Computed values

I₂SeSn₂ [R3̄m, no. 166] by r2SCAN+rVV10 → calculated Kane parameter Ep for the transition across the lowest direct bandgap 0.61 eV, calculated optical absorption edge minus bandgap 0.66 eV
KNa₂O₄P [P1̄, no. 2] by r2SCAN+rVV10 → frequency of the softest optical mode at the Brillouin-zone center 54 cm-1, ω_max(Γ) with LO–TO splitting 1143 cm-1
AgLaSe₂ [P4̄2₁m, no. 113] by r²SCAN → electron density-of-states effective mass 0.31 m0, smallest principal value of the conduction-band effective mass tensor 0.28 m0, largest principal value of the conduction-band effective mass tensor 0.35 m0, vertical energy gap from the conduction band edge to the next band up 0.67 eV, hole DOS mass 0.73 m0, mh* along the lightest direction 0.59 m0
Heusler CrFe₂Si by GGA-PBE → formation energy per atom -0.26 eV atom⁻¹
Cu₂S₄Sb [P3̄m1, no. 164] by GGA-PBEsol → formation energy per atom -0.24 eV atom⁻¹
AcBiTe [P4/nmm] by r²SCAN → minimum plasma energy over polarizations 0.68 eV, fraction of incident solar radiation absorbed by a flat surface 50 %, −Re(ε)/Im(ε) at a wavelength of 633 nm 0.00, reflectivity at 633 nm 34 %, daylight transmittance at a film thickness of 10 nm 71 %
BeF₄KLi [I4̄, no. 82] by r2SCAN+rVV10 → volumetric mass density 2.12 g/cm3, E_coh 4.75 eV atom⁻¹
LiCa2NpO6 [P21/c], compare: mixture by RPBE against the same mixture → RPBE energy relative to the mixture of competing phases 16 meV per atom
Cl₄InKZn [Pnma, no. 62] by HSE → calculated band gap Eg 4.73 eV
Al₂In₂O₁₀Si₃ [Fdd2, no. 43] by a fit to the RPA's screening (on r2SCAN's bands) → screening parameter 1.24 Å⁻¹
HfMoTc2 [Fm-3m] by GGA-PBEsol → ρph(300 K) along the most conductive axis 13.21 micro-ohm cm, electrical resistivity anisotropy ratio (max/min) 1.00, phonon contribution to the electrical resistivity at 77 K (Ziman formula) 1.59 micro-ohm cm, temperature coefficient of the phonon-limited resistivity at 300 K 0.38 % per K, electron mean free time in the Drude model at 300 K 22.5 fs, unscreened plasma energy ħω_p calculated with the PBEsol functional 4.06 eV
B₃BiO₆ [R3, no. 146] by r²SCAN → magnetization M 0.00 μ_B/atom
Sr2CdAs2 [Pmmn] by HSE → calculated smallest valence-to-conduction band separation at the same k-point 1.10 eV, volumetric mass density 5.01 g/cm3, decomposition energy ΔEd (compound minus competing phases) 53 meV per atom
Pt2InSb [Pmma] by r²SCAN → ρph(300 K) along the most conductive axis 8.48 micro-ohm cm, electrical resistivity anisotropy ratio (max/min) 2.14, r2SCAN electron-phonon resistivity at 77 K in the Ziman approximation 2.52 micro-ohm cm, temperature coefficient of the phonon-limited resistivity at 300 K in r2SCAN 0.345 % per K, Drude relaxation time at 300 K (r2SCAN) 12.0 fs, r2SCAN plasma frequency 5.78 eV
Ca2P2O7 [C2/m] by HSE → V/N 13.1 Å^3/atom [experiment: Ca2P2O7 (P41): volume 12.27 Å³/atom (diffraction)]
B₂ScZr [R3m, no. 160] by r²SCAN → formation energy per atom -0.69 eV atom⁻¹
SbTeTh [P4/nmm, no. 129] by r²SCAN → bandwidth of hyperbolic dispersion 0.81 eV, C* (CIE L*C*h) 9, L* 65, CIELAB red–green component -2, b* color value (+ yellow, − blue) -9, minimum plasma energy over polarizations 1.17 eV
CIrTh₃ [Cmcm, no. 63] by r²SCAN → formation energy per atom -0.58 eV atom⁻¹
Cr₂Se₃ [C2/m, no. 12] by r2SCAN+rVV10 (remark: the magnetic order is undecided) → maximum local magnetic moment 3.07 Bohr magnetons, μ0M 0.69 T, magnitude of the spin polarization at the Fermi level 98 %, min(E_non-FM) − EFM 0.8 meV per magnetic atom [experiment: Cr2Se3 (R-3): ordered moment 2.6 μB (for Cr, 6.5 K, quoted from the magnetic structure study of Adachi et al.)]
Ni₃Zn₅ [Cmmm, no. 65] by r²SCAN → V/N 12.1 Å^3/atom
AsBa₂Cl [R3̄m, no. 166] by r2SCAN+rVV10 → mean refractive index change per unit pressure 41.43 10⁻³ per GPa, maximum stress-optic constant C 35.11 per TPa, maximum acousto-optic figure of merit M2 for longitudinal waves 143.7 10⁻¹⁵ s³/kg, maximum Brillouin figure of merit n⁷p²/(ρv) 1503.9 10⁻⁹ m² s/kg
Ca2MgWO6 [R3] by GGA-PBEsol → magnetization M 0.00 μ_B/atom
C₄Hf₃Ta [R3̄m, no. 166] by r²SCAN → formation energy per atom -1.01 eV atom⁻¹
Fe₂Sb₂TaV [P4̄m2, no. 115], temperature: 300 by Boltzmann equation in PET-OMat (on a structure that the potential relaxed and DFT didn't) → mean free path above which phonons carry half of the heat at 300 K (Boltzmann transport, machine-learned potential) 39.2 nm
Ca₂MgNP [Ima2, no. 46] by r²SCAN → static dielectric constant ε0 21.4
AgLuSe₂ [R3̄m, no. 166] by a calculation of effective masses (r2SCAN on HSE06's structure, without spin-orbit coupling) → mh* along the lightest direction 0.33 m0, hole effective mass in the heaviest direction 0.69 m0, separation ΔE between the top valence band and the next lower band at the hole band edge 0.00 eV, minimum energy separation to the next conduction band for states near the CBM 0.44 eV, minimum splitting between the top two valence bands near the VBM 0.00 eV
Be₂IrRu [Fm3̄m, no. 225] by r²SCAN → V/N 10.7 Å^3/atom
GePtSr [Pnma, no. 62] by r²SCAN → formation energy per atom -0.85 eV atom⁻¹
BeO₆Si₂Zn [C222, no. 21] by r²SCAN → decomposition energy ΔEd (compound minus competing phases) 31 meV per atom
CuBi [Pmma] by r2SCAN, for the best-conducting or the mean polarisation → first plasmon energy Ep (best-conducting or mean polarisation) 13.16 eV
Zr2PN [P63/mmc] by r²SCAN → volumetric mass density 6.23 g/cm3, decomposition energy ΔEd (compound minus competing phases) 94 meV per atom, electronic density of states at the Fermi level N(EF) 0.15 per eV per atom
1T-PtTe₂ by rev-vdW-DF2 → volumetric mass density 9.94 g/cm3, decomposition energy ΔEd (compound minus competing phases) -74 meV per atom, electronic density of states at the Fermi level N(EF) 0.46 per eV per atom [experiment: density 10.16 g/cm³ (moncheite)]